{"compound": "Ir3B2", "space_group": "Fdd2", "system": "neutral Ir-on-B antisite, supercell of 30 atoms, under iridium-rich conditions", "method": "r²SCAN+SOC", "remark": "doubtful: it includes the strain energy of another functional's geometry", "defect formation enthalpy ΔH_f [eV]": 4.28}
{"compound": "Ta2NbCo9", "space_group": "R-3m", "system": "(0001) surface, 12.3 Å film", "method": "HSE", "DOS within ~0.2 eV of E_F [states/eV per atom]": 0.288, "near-E_F spin polarization [%]": 0.64, "maximum local spin moment [μ_B]": 1.761}
{"compound": "Tl2Cu2ZrS4", "space_group": "C2/m", "method": "r²SCAN", "cell length a [Å]": 13.86, "cell length b [Å]": 3.782, "c [Å]": 7.695}
{"compound": "Sc2Ru4GaAl", "space_group": "P4/mmm", "system": "Ga-site Sn, substituted fraction x = 1/4", "method": "r²SCAN", "cell length a [Å]": 4.390, "c [Å]": 6.212, "average of the 8 shortest interatomic distances from the doping site [Å]": 2.737, "relative change in mean atomic volume [%]": 1.347}
{"compound": "Sr4Zn3F14", "space_group": "P-62m", "experiment": "Sr4Zn3F14 (Cm): volume = 13.49 Å³/atom (294 K, diffraction)", "method": "SevenNet-0+D3(BJ) (machine-learned potential)", "mean atomic volume [Å3/atom]": 13.8}
{"compound": "Sn3SiO8", "space_group": "P3", "method": "SevenNet-0 (machine-learned potential)", "mean atomic volume [Å3/atom]": 22.4}
{"compound": "Mg4ScZn5", "space_group": "P4/mmm", "system": "neutral Zn-on-Sc antisite, 40-atom cell, chemical potentials of the pure elements", "method": "HSE", "remark": "doubtful: it includes the strain energy of another functional's geometry", "defect formation enthalpy ΔH_f [eV]": 0.89}
{"compound": "Cu6Zn6In", "space_group": "C2/m", "system": "neutral In-on-Cu antisite (site 2 of 2), 26-atom cell, from the pure elements", "method": "r²SCAN", "remark": "doubtful", "defect formation enthalpy ΔH_f [eV]": 1.33}
{"compound": "Mg5Rh2Pt", "space_group": "Pbam", "system": "neutral Rh-on-Pt antisite, 32-atom cell", "method": "GGA-PBEsol", "DOS within ~0.4 eV of E_F [states/eV per atom]": 0.387}
{"compound": "NiZnAl4", "space_group": "Fddd", "system": "Si substituting for Al, 1 in 16", "method": "HSE", "substitutional energy [eV]": 0.24}
{"compound": "SrAg2GaSn", "space_group": "Imm2", "system": "(010) surface, 4.5 Å film", "method": "r²SCAN", "DOS within ~0.2 eV of E_F [states/eV per atom]": 0.518}
{"compound": "CaCuBi", "space_group": "P6_3mc", "system": "(10-10) facet, 15.9 Å thick layer", "method": "MACE-MPA-0 (machine-learned potential)", "E_surf [J m⁻²]": 0.73}
{"compound": "Ti3Ni2Au3", "space_group": "P-62m", "method": "GGA-PBEsol", "DOS within ~0.4 eV of E_F [states/eV per atom]": 0.910}
{"compound": "RhCo", "space_group": "I4_1/amd", "system": "(110) facet, 10.2 Å thick layer", "method": "GGA-PBEsol", "E_vac − E_F [eV]": 4.69}
{"compound": "TiNiGe", "system": "(110)-oriented film, ~8 Å thick, indexed on the ordered crystal's axes, outermost Ge replaced by Sn", "method": "rMS-RPBEl", "E_vac − E_F [eV]": 4.39}
{"compound": "ZrCoCu2", "space_group": "I4/mmm", "method": "GGA-PBEsol", "θ_D from the mean sound velocity [K]": 343.8}